PBEsol predicts that Cu<sub>2</sub>S (P4<sub>3</sub>2<sub>1</sub>2) (uniaxial [110] strain of -0.5%) has a lowest optical phonon frequency at Γ (imaginary shown as negative) of 52.71 1/cm. r²SCAN gives Co<sub>5</sub>NiTi<sub>4</sub> (P4/mmm) ((110) in-plane biaxial strain of +1%) a net magnetization of 0.56 μB per atom. LAK gives ScBN2 (P3m1) a computed band gap of 2.87 eV. MACE-MPA-0+D3(BJ) (machine-learned potential) gives 15R-SZn a cell volume per atom of 19.5 A^3/atom. Experimentally, it has a volume of 19.85 Å³/atom (15-layer polytype, diffraction).